First-principles data

AuCu3Sn4 intermetallic (space group P-3m1), (10-10)-oriented surface, 7.2-Å-thick slab by DFT-PBE => WF 4.24 eV
C38-type manganese aluminum germanide (100) surface, 5.8-Å-thick slab by DFT-PBE => WF 4.54 eV
hafnium zirconium nitride HfZr5N6 (space group C2/m), (100)-oriented surface, 20.7-Å-thick slab by DFT-r2SCAN => WF 2.03 eV
tantalum niobium germanide Ta2NbGe6 (space group C222), (001)-oriented surface, 6.7-Å-thick slab by DFT-PBEsol => WF 4.38 eV
AgCu2Sn intermetallic (space group Cmcm), (001)-oriented surface, 8.8-Å-thick slab by BLYP => WF 4.05 eV
palladium (110) surface, 5.5-Å-thick slab by DFT-PBEsol => WF 5.07 eV; vs measured: work function = 5.2 eV ((110) face)
marcasite-type copper diselenide (110) surface, 7.9-Å-thick slab by DFT-PBE => WF 5.11 eV
1T-niobium diselenide, sheet, layer count 2 by PBE+D3(BJ) => WF 4.99 eV; vs measured: NbSe2 (P63/mmc): work function = 5.9 eV
TaNbAsP (space group Pc), (010) surface, 9.6 Å film by DFT-r2SCAN => WF 3.97 eV
AuIn intermetallic (space group P4/mmm), (110)-oriented surface, 8.0-Å-thick slab by DFT-PBE => WF 4.40 eV
cobalt nickel silicide CoNi2Si6 (space group Immm), (100)-oriented surface, 7.5-Å-thick slab by DFT (LDA) => WF 5.14 eV
Sn2Pb3Si3 (space group P3m1), (11-20) surface, 4.4 Å film by DFT-PBEsol => WF 4.02 eV